First-principles data

hexagonal Ga1 Lu1 Ni1 (P-6m2)
functional: PBEsol
volume: 17 Å³/atom

rhombohedral Cu5 Ge1 (R32), +1.6% biaxial strain in the (0001) plane
functional: SevenNet-0 (machine-learned potential)
volume: 13 Å³/atom

tetragonal As1 Cu1 V1 (P4/nmm)
functional: HSE06
formation energy: -0.4 eV/atom

tetragonal Nb1 O5 Sb1 (P4/n)
functional: r²SCAN
remark: doubtful: two programs disagree under PBEsol
mean lattice thermal conductivity at 300 K: 5.026 W/(m K)
lattice thermal conductivity across the c axis at 300 K: 5.278 W/(m K)
lattice thermal conductivity along the c axis at 300 K: 4.522 W/(m K)
mean lattice thermal conductivity at 300 K with a single isotope of each element: 5.033 W/(m K)

cubic Hf1 In1 Ir1 Mg1 (F-43m)
functional: r²SCAN
volume: 18 Å³/atom

rhombohedral Cd1 Se2 Te2 Zn3 (R3m), +2.25% uniaxial strain along [11-20], other dimensions held
functional: PBEsol
lowest optical phonon at the zone centre (negative if imaginary): 28.32 cm⁻¹

tetragonal Cd1 Pb2 Se1 Te2 (I-4m2)
functional: r²SCAN
volume: 41 Å³/atom

tetragonal Al1 Pd2 Pt1 (I4/mcm)
functional: optB88-vdW
theoretical band gap: 0.0 eV

Rh2CoAl4 (R-3m)
functional: optPBE-vdW
formation energy: -0.8 eV/atom

monoclinic In1 N2 Sc1 (C2/m), +2.4% uniaxial strain along [001], other dimensions held
functional: r²SCAN
mean distance to the nearest neighbour: 2.284 Å
shortest distance from N to its first shell of neighbours: 2.257 Å
longest distance from N to its first shell of neighbours: 2.393 Å

Hg6SSe2Te3 (Pm)
functional: r²SCAN
formation energy: -0.2 eV/atom

rhombohedral At2 K1 Li1 Se6 (R3)
functional: AK13
remark: doubtful
mean electron effective mass: 0.71 m_e

orthorhombic N4 Ti3 W1 (Cmm2), on the lattice of WMo3N4
functional: r²SCAN
remark: doubtful
phonon-limited resistivity at 300 K: 95 μΩ cm

tetragonal Fe1 La1 Mn1 Pb2 (I-4m2)
functional: r²SCAN
remark: not the ground state
volume: 25 Å³/atom

trigonal Cs4 Pb1 Sb4 Sn3 (P3m1), -2.4% biaxial strain in the (10-10) plane
functional: r²SCAN
volume: 41 Å³/atom

tetragonal Mg1 N4 Sr1 Ti2 (P4mm)
functional: PBEsol
remark: without LO-TO splitting
highest zone-center phonon frequency: 837 cm-1

tetragonal Pt3 W2 (I4/mmm), on the lattice of Cr2Pt3
functional: PBEsol
mean distance to the nearest neighbour: 2.631 Å
mean distance from the W site to its 12 nearest neighbours: 2.662 Å

TiWSi2C4 (P3m1)
functional: PET-OMAD-S (machine-learned potential)
formation energy: 0.0 eV/atom

CuCNSe (R3m)
functional: PET-OMat-S+D3(BJ) (machine-learned potential)
shear modulus (Hill average): 13.55 GPa
Young's modulus (Hill average): 37.23 GPa
elastic constant C11: 53.59 GPa
elastic constant C12: 32.87 GPa
elastic constant C13: 34.13 GPa
elastic constant C33: 193.5 GPa

rhombohedral Cd5 Se4 Te4 Zn3 (R3m)
functional: r²SCAN
hole mass (harmonic mean over directions): 0.298 m_e

2H-WSe2 (P63/mmc), +5.4% shear strain between [11-20] and [0001]
functional: HSE12
theoretical smallest direct gap: 2.087 eV
measured: unstrained WSe2 (2H, P63/mmc): smallest direct gap = 1.73 eV

trigonal Fe2 Zn3 (P-3m1)
functional: PBEsol
theoretical band gap: 0.0 eV

PtS (P42/m), -4.5% uniaxial strain along [110], other dimensions held
functional: TPSSh
theoretical band gap: 1.0 eV
measured: unstrained PtS (P42/mmc): optical gap = 0.8 eV (300 K, direct)

α-PbO2-type SnO2
functional: HSE12
theoretical band gap: 3.7 eV
measured: SnO2 (Pbcn): band gap = 3.74 eV (film, optical transmission)

rhombohedral Br2 Sr2 Te1 (R-3m)
functional: rVV10
hole mass (harmonic mean over directions): 0.669 m_e
shear modulus (Hill average): 10.42 GPa
Young's modulus (Hill average): 26.77 GPa
elastic constant C11: 45.36 GPa
elastic constant C12: 13.98 GPa

hexagonal Mn1 Pb1 Sc1 (P63/mmc)
functional: r²SCAN+rVV10
density of states within about 0.2 eV of the Fermi level: 0.844 states/eV per atom
spin polarisation near the Fermi level: -48.70 %
largest spin moment on one atom: 3.919 μB

trigonal Bi2 P2 Sc3 Ti1 (P3m1)
functional: r²SCAN
volume: 22 Å³/atom

monoclinic Au1 In1 Pd4 (C2/m), at 12 GPa
functional: HSE06
volume: 15 Å³/atom

monoclinic Al1 As3 Ga3 Sb1 (Pm)
functional: PBEsol
shear modulus (Hill average): 37.73 GPa
Young's modulus (Hill average): 94.77 GPa
highest zone-centre vibration of the computed cell: 335.3 cm⁻¹
energy of mixing from Ga3AlAs4 and Ga3AlSb4 in the Pm structure: 13.38 meV/atom
Poisson's ratio (Hill average): 0.256
Vickers hardness (empirical estimate): 5.697 GPa

rhombohedral O6 Sb1 Sc1 Zn2 (R3)
functional: r²SCAN
hole mass (harmonic mean over directions): 3.385 m_e

orthorhombic Pt3 Sc2 Zr1 (Immm)
functional: HSE06
volume: 19 Å³/atom

rhombohedral S7 Sn4 Te1 (R3m)
functional: PBEsol
remark: doubtful: the gap is so narrow that the bands may be inverted
hole mass (harmonic mean over directions): 0.789 m_e